Simulation summary

[HSE06@PBE] Ca2NCl in R-3m, (11-20) surface, 5.4 Å film: theoretical band gap = 1.51 eV
[LDA] tetragonal ordered Si0.75Ge0.25 in P-4m2: theoretical band gap = 0.23 eV
[r2SCAN+D3(BJ)] In2TeSe in P63mc, sheet, 2 layers: theoretical band gap = 1.20 eV
[PBE] antifluorite Li2Se, (110) surface plane, 17.0 Å thick layer: theoretical band gap = 3.14 eV
[PBE+D2] rhombohedral Rh-Co compound RhCo in R-3m: theoretical band gap = 0.00 eV
[r2SCAN+rVV10] monoclinic TaWS2Te2 in Cm: theoretical band gap = 0.00 eV
[PBE] tetragonal In-Ga-Bi compound InGa2Bi3 in I-4m2, (100) surface plane, 9.3 Å thick layer: theoretical band gap = 0.00 eV
[HSE06@PBE] hexagonal BN in P-6m2: theoretical band gap = 5.63 eV [measured: optical gap 6.04 eV (deep-UV cryogenic micro-photoluminescence of the exciton)]
[PBE+D3] dhcp Al in P63/mmc: theoretical band gap = 0.00 eV [measured: Al (Fm-3m): band gap 0 eV (a metal, no gap)]
[HSE06] orthorhombic titanium tin sulfide (TiSnS4) in Imma, (110) surface plane, 10.2 Å thick layer: theoretical band gap = 1.65 eV
[MS2] orthorhombic SnSe in Pnma, ultrathin sheet, number of layers: 3: theoretical band gap = 0.81 eV [measured: SnSe (alpha phase monolayer, staggered black-phosphorus type, Pnma): band gap 2.12 eV (monolayer, film, 4.2 K, scanning tunneling spectroscopy)]
[HSE06@PBE] monoclinic ordered CdS0.2Te0.8 in Cm: theoretical band gap = 1.02 eV
[PBE+D3] rhombohedral ordered AlP0.5Sb0.5 in R3m: theoretical band gap = 0.38 eV
[PBE] LaNbO4 in I41/a, (001) surface, 11.7 Å film: theoretical band gap = 3.90 eV [measured: bulk LaNbO4 (monoclinic fergusonite, C2/c): band gap 4.35 eV (powder, UV-vis diffuse reflectance)]
[HSE06] wurtzite AlN in P6_3mc: theoretical band gap = 5.49 eV [measured: band gap 6.2 eV (wurtzite, 298 K)]
[PBE] GaAs in P63/mmc, (11-20) surface, 5.6 Å film: theoretical band gap = 0.00 eV [measured: bulk GaAs (cubic, F-43m): band gap 1.42 eV (direct)]